Compound	Symmetry	Case	Theory	Volume [Å³ per atom]	measured
Sn9Si7	Pm, No. 6	-	DFT-PBEsol	27.7	-
BiSb	P2_1/m, No. 11	-	MACE-MPA-0 (machine-learned potential)	34.9	-
GaAl3B2As6	Cm, No. 8	-0.5% biaxial strain in the (001) plane	PET-OMat-S (machine-learned potential)	20.0	-
B2 CoAl	Pm-3m	-	revTPSS	11.2	-
cubic diamond (C)	-	-	vdW-DF2	6.1	volume = 5.67 Å³/atom (diffraction)
WMoO6	Cmm2, No. 35	-	DFT-PBE	14.4	-
ZnSiO3	Imm2, No. 44	-	PET-OMAD-S (machine-learned potential)	8.7	ZnSiO3 (C2/c): volume = 11.05 Å³/atom (diffraction)
Pb5C2Ge3	I-4m2, No. 119	-	PET-OMAD-S (machine-learned potential)	25.7	-
BaMnPb2	I4/mmm, No. 139	-	PET-OMat-S (machine-learned potential)	33.8	-
anatase-type ZrO2	-	-	DFT-r2SCAN	14.4	ZrO2 (P21/c): volume = 11.74 Å³/atom (diffraction)
CoNi3Al4	P4/mmm	+0.75% biaxial strain in the (001) plane	DFT-PBEsol	11.7	-
RbLiTaNbO6	R3m, No. 160	-	DFT (LDA)	12.4	-
InGa2N3	Cm, No. 8	+3% biaxial strain in the (001) plane	PET-OMat-S (machine-learned potential)	13.7	-
Fe2PtNi5	Pmmm, No. 47	-	PET-OMat-S (machine-learned potential)	11.7	-
CaPd2Cd	Fm-3m, No. 225	-	DFT-r2SCAN	19.0	-
In2GaAlSe6	P-6m2, No. 187	-	PBEsol+D3	24.4	-